DFT results

MgMnSTe in P4/mmm by MS-B86bl (remark: not the ground state) → magnetic moment 1.23 μB per atom
Zr3Rh2Ga4 in P-6, at 4 GPa by r2SCAN → volume 16.7 Å³ per atom
CrPd₆Rh in P4/mmm by r2SCAN (remark: not the ground state; doubtful) → magnetic moment 0.15 μB per atom
ordered Ge₂.₅Si₀.₅C₂ in Imm2 by vdW-DF3-opt2 (remark: doubtful: it includes the strain energy of another functional's geometry) → formation energy 0.86 eV per atom
HNiS₂ in Pmn2₁ by LDA (remark: doubtful: it includes the strain energy of another functional's geometry) → formation energy -0.40 eV per atom
Rh8Cu in I4/mmm, at 4 GPa by r2SCAN → change in volume -1.463 %
CO2 in Pa-3, at 1 GPa by r²SCAN+D3(BJ) → volume 12.9 Å³ per atom; vs experiment: CO2 (Pa-3) at ambient pressure: volume 14.82 Å³/atom (150 K, diffraction)
AgBiSn in P4̄3m by WC → density of states within about 0.4 eV of the Fermi level 0.524 states/eV per atom
Cd₂CuInSe₄ in Cm by vdW-DF-C09 → formation energy -0.41 eV per atom
Ba₃FeO₉Sn₂ in P3̄m1, +1.6% [112̄0] uniaxial strain, lateral dimensions fixed by r2SCAN → mean distance to the nearest neighbour 2.184 Å, shortest distance from Fe to its first shell of neighbours 1.958 Å, longest distance from Fe to its first shell of neighbours 2.001 Å
barium digermanide in P6/mmm by PBEsol → bulk modulus 43 GPa
C₉H₃Cl₂NO₂S in C2/c by r²SCAN+D4 → volume 13.0 Å³ per atom; vs experiment: volume 13.11 Å³/atom (120 K, diffraction)
Fe₂Ni₅Pd in Pbam, (001) in-plane biaxial strain of -0.5% by PBEsol → magnetic moment 1.18 μB per atom
Ga₂InS₆Sc in Imm2 by HSE06 → volume 21.6 Å³ per atom
CuOSc₃ in Cmcm, +2% [100] uniaxial strain, lateral dimensions fixed by r2SCAN → density of states within about 0.2 eV of the Fermi level 0.861 states/eV per atom, energy relative to the unstrained cell 3.549 meV/atom, uniaxial stress, positive in tension 3.628 GPa
WOBr4 in I4, -1.5% biaxial strain in the (001) plane by r²SCAN+rVV10 → lattice constant a 8.913 Å, lattice constant c 3.854 Å, density 5.635 g/cm³, mean distance to the nearest neighbour 2.228 Å, shortest distance from Br to its first shell of neighbours 2.457 Å, longest distance from Br to its first shell of neighbours 2.457 Å; vs experiment: unstrained WOBr4 (I4): a = 8.96, c = 3.93 Å
Co₄Cr₃Fe in I4/mmm by MEAM (force field) → volume 11.3 Å³ per atom
HgMn6Te7 in I-4m2, on the lattice of HgZn6Te7 by PBEsol → density of states within about 0.4 eV of the Fermi level 0.657 states/eV per atom, spin polarisation near the Fermi level -49.43 %, largest spin moment on one atom 4.146 μB
Cu₂MnS₃SeSi in Cm, constrained to the Cu₂CdSiS₃Se lattice by r2SCAN → shear modulus (Hill average) 29.96 GPa, Young's modulus (Hill average) 77.94 GPa, largest spin moment on one atom 4.386 μB, Poisson's ratio (Hill average) 0.300, longitudinal speed of sound in a polycrystal 5.110 km/s, transverse speed of sound in a polycrystal 2.729 km/s
As₆MoNb₃ in Cm by r2SCAN → lattice constant a 13.69 Å, lattice constant b 3.349 Å, lattice constant c 9.910 Å, density 7.269 g/cm³, mean distance to the nearest neighbour 2.552 Å, β of the conventional cell 124.1 °
cubic perovskite BaNbO₃, at a pressure of 3 GPa by HSE06 → density of states within about 0.2 eV of the Fermi level 0.172 states/eV per atom
CFGdN₂ in Cmcm by HSE06 → calculated band gap 3.86 eV
Ga₂In₅PSb₆ in R3m, (0001) in-plane biaxial strain of +2% by r2SCAN → strain normal to the (0001) plane -1.055 %
GeH2ClI in Pna21, at 6 GPa by rVV10 → volume 17.9 Å³ per atom
B₅GaN₄P₂ in P6̄m2 by r²SCAN+rVV10 → formation energy 0.08 eV per atom
BiLiO₆Sc₂ in R3, (0001) in-plane biaxial strain of -1.5% by r2SCAN → calculated band gap 2.79 eV
CaIrS₆Sr₂ in P2₁/c by SCAN+rVV10 → calculated band gap 0.00 eV
1T-zirconium(IV) telluride, -0.8% uniaxial deformation along [11̄00] by MN15-L → density of states within about 0.2 eV of the Fermi level 0.261 states/eV per atom, mean Fermi velocity 4.300 10⁵ m/s
barium hexafluoroiridate(IV) in R3̄m by r2SCAN → lattice constant a 7.486 Å, lattice constant c 7.260 Å, density 6.271 g/cm³, mean distance to the nearest neighbour 2.057 Å, shortest distance from Ir to its first shell of neighbours 1.953 Å, longest distance from Ir to its first shell of neighbours 1.953 Å
IrTi₇ in I4/mmm by SevenNet-l3i5 (machine-learned potential) (remark: doubtful: it relaxed to a cell whose proportions differ from the given one's by over 8%) → lowest optical phonon at the zone centre (negative if imaginary) 83.57 cm⁻¹
CsCl-type NiTi by WC → density of states within about 0.2 eV of the Fermi level 1.353 states/eV per atom, mean Fermi velocity 3.475 10⁵ m/s
Cs2CoSeSF in Cm, +1% uniaxial strain along [11-20] by PBEsol (remark: doubtful: it relaxed to a cell whose proportions differ from the given one's by over 8%) → hole mass (harmonic mean over directions) 2.628 m_e, energy relative to the unstrained cell 0.479 meV/atom, uniaxial stress, positive in tension 0.690 GPa